Crystal  Space group  System  Theory  Remark  Result  measured
Mo2CuGa  Pmmm, orthorhombic  -  PET-MAD-S 1.6 (machine-learned potential)  -  mean atomic volume 14.2 A^3/atom  -
CsMgAs  C2/m, monoclinic  -  PBEsol  without LO-TO splitting  highest-frequency Γ mode without LO–TO splitting 289 cm-1  -
HfAu2  I4/mmm, tetragonal  -  RPA@r2SCAN  -  formation energy -0.53 eV/atom  -
InGa3N3As  Cm, monoclinic  -  GFN1-xTB (tight binding)  -  bulk modulus K 80 GPa  -
HgZn3Se2Te2  P3m1, trigonal  ε_[11-20] = +3%, uniaxial  r2SCAN  -  lattice constant a 4.224 Å; c lattice constant 13.97 Å; density 6.106 g/cm³; mean NN distance 2.562 Å; minimum first-shell coordination distance d_min of Te 2.616 Å; maximum first-shell bond length around tellurium 2.774 Å  -
MgZnO2  P4/nmm, tetragonal  at 3 gigapascals  HSE06  -  calculated minimum direct energy gap 4.792 eV  MgZnO2 (alloy, P63mc): band gap = 4.5 eV (film)
InSn  Fddd, orthorhombic  -  HSE06  -  calculated band gap E_g 0.00 eV  InSn (phase not stated): band gap = 0 eV (a metal, no gap)
La2AuAg3  Pmm2  -  PBEsol  -  DOS near E_F (about ±0.4 eV) 0.744 states/eV per atom  -
Ga2AlIn4P7  Imm2, orthorhombic  -  PBEsol  -  formation energy -0.31 eV/atom  -
CaO2  Immm, orthorhombic  -  HSE06  -  calculated minimum direct energy gap 4.589 eV  -
HfAu5Al  P4/mmm, tetragonal  -  r2SCAN  -  intrinsic resistivity at 300 K 28.7 μΩ·cm  -
Ce3FeN  Pm-3m, cubic  -  MACE-MPA-0 (machine-learned potential)  not the ground state; without LO-TO splitting  highest-frequency Γ mode without LO–TO splitting 344 cm-1  -
SrAl2PtPb  I4mm  -  PBEsol  -  mean atomic volume 22.6 A^3/atom  -
TlBiF6  R-3m  -  r2SCAN  doubtful: two programs disagree under PBEsol; without LO-TO splitting  highest-frequency Γ mode without LO–TO splitting 541 cm-1  -
Nb2TiSiC4  P3m1, trigonal  +4.5% shear deformation between [1-100] and [0001]  HSE06  -  strain energy 5.537 meV atom⁻¹; tangential stress 3.319 GPa  -
2H-WS2  P63/mmc  +1.2% shear strain between [0001] and [11-20]  r2SCAN+D3(BJ)  -  mean NN distance 2.405 Å; minimum first-shell coordination distance d_min of S 2.405 Å; maximum first-shell bond length around sulfur 2.406 Å  -